Simulation summary

CsCl-type VRu, +3% biaxial strain parallel to (110); rev-vdW-DF2; atomic volume 14 Å³ per atom; vs expt.: unstrained VRu (Pm-3m): volume 13.37 Å³/atom (diffraction)
rock-salt SrSe in Fm-3m, no. 225, -3.6% (001) biaxial strain, out-of-plane dimension fixed; DFT-HSE06; computed band gap Eg 2.9 eV; vs expt.: unstrained SrSe (NaCl type, Fm-3m): optical gap 3.73 eV (300 K, absorption edge)
Zr4NiRu intermetallic in I422, no. 97; DFT-PBEsol; bulk modulus B 127 GPa
K2OsO2Br2Cl2 in Fmmm, no. 69; DFT-r2SCAN (remark: doubtful); electron effective mass 5.90 m_0